According to PET-OMat-S (machine-learned potential), In₇Te₁₀ (indium telluride) [R32] has a formation energy of -0.3 eV per atom.
At the PBEsol level, intermetallic Pt₃Ir₂Al [Cmmm] shows a formation energy of -0.3 eV per atom.
According to MS2, BaCu₂O₂ (barium copper oxide) [I4₁/amd] (remark: doubtful: it includes the strain energy of another functional's geometry) has a formation energy of -1.4 eV per atom.
At the r²SCAN+SOC level, intermetallic Sr₂Au₄ZnAl₃ [P-4m2] shows a formation energy of -0.7 eV per atom.
According to r²SCAN, Y₂Ru₄BCP₂ [C2/m] has a formation energy of -0.8 eV per atom.
At the SevenNet-0 (machine-learned potential) level, Ca₂ScIn₃O₈ (calcium scandium indium oxide) [Cm] shows a formation energy of -2.4 eV per atom.
At the r²SCAN level, TiNb₂Si₃Ge₃ [C2] shows a formation energy of -0.4 eV per atom.
According to vdW-DF2, intermetallic Ta₃WMo [C2/m] (remark: doubtful: it includes the strain energy of another functional's geometry) has a formation energy of -0.1 eV per atom.
When Cr23C6 (Fm-3m) is measured, the formation enthalpy is -87.2 kcal/mol (298 K). At the r²SCAN+rVV10 level, Cr₂₃C₆ (chromium carbide) [Fm-3m] shows a formation energy of 0.1 eV per atom.
When NaSe (P63/mmc) is measured, the formation enthalpy is -193.9 kJ/mol (reaction calorimetry in liquid ammonia). At the PBEsol+D3 level, sodium diselenide (NaSe) [P6₃/mmc] shows a formation energy of -0.8 eV per atom.
At the TM level, intermetallic Mg₅Bi [R32] (remark: doubtful: it includes the strain energy of another functional's geometry) shows a formation energy of 0.0 eV per atom.
According to r²SCAN+rVV10, intermetallic Zr₂Ni₂Ag [P4/mbm] (remark: doubtful: it includes the strain energy of another functional's geometry) has a formation energy of -0.4 eV per atom.
At the r²SCAN level, intermetallic BaMgAu₂Ga [I-4m2] shows a formation energy of -0.6 eV per atom.
According to HSE06, intermetallic Ta₅WSn₂ [P-4m2] (remark: doubtful: it includes the strain energy of another functional's geometry) has a formation energy of -0.1 eV per atom.
According to LDA, WMoS₃Te [Pm] (remark: doubtful: it includes the strain energy of another functional's geometry) has a formation energy of -0.8 eV per atom.
According to mBEEF, intermetallic Fe₂ZnAl [I-4m2] (remark: doubtful: it includes the strain energy of another functional's geometry) has a formation energy of -0.2 eV per atom.